Simulation summary

[PET-MAD-S 1.6 (machine-learned potential)] tetragonal GeSb2Te4 (GST124) (I-4m2, tetragonal): volume per atom = 31.8 Å3/atom
[DFT (PBEsol)] tetragonal Ti2HfCN2 (I4mm, tetragonal), +2.4% (001) biaxial strain: volume per atom = 10.7 Å3/atom
[DFT (PBE)] hexagonal Zr3In2Ga3 (P-6m2, hexagonal): volume per atom = 21.2 Å3/atom
[PBEsol+D3(BJ)] orthorhombic InGaAsSb (Pmm2, orthorhombic), +1.5% (001) biaxial strain: volume per atom = 27.8 Å3/atom
[rev-vdW-DF2] monoclinic Ge5O6 (P21/c, monoclinic): volume per atom = 14.2 Å3/atom
[DFT (PBEsol)] orthorhombic Fe3Co (Cmmm, orthorhombic), +1.6% strain applied along the [100] axis: volume per atom = 11.0 Å3/atom
[DFT (PBE)] trigonal Cd3MgS2Se2 (P3m1, trigonal): volume per atom = 27.0 Å3/atom
[DFT (PBE)] hexagonal Ni7Al2Sn2 (P-6m2, hexagonal): volume per atom = 13.6 Å3/atom
[SevenNet-l3i5 (machine-learned potential)] InYTeSe (Ima2): volume per atom = 30.3 Å3/atom
[MACE-MPA-0 (machine-learned potential)] CaZrC4 (P-1), +2.4% biaxial strain in the (001) plane: volume per atom = 13.3 Å3/atom
[MACE-MPA-0 (machine-learned potential)] Ag5BiS4Cl2 (Amm2): volume per atom = 24.9 Å3/atom
[PBE+D3(BJ)] monoclinic ZrCl4 (zirconium tetrachloride) (P2/c, monoclinic), -0.75% (010) biaxial strain: volume per atom = 27.3 Å3/atom [experiment: unstrained ZrCl4 (P2/c): volume 27.82 Å³/atom (diffraction)]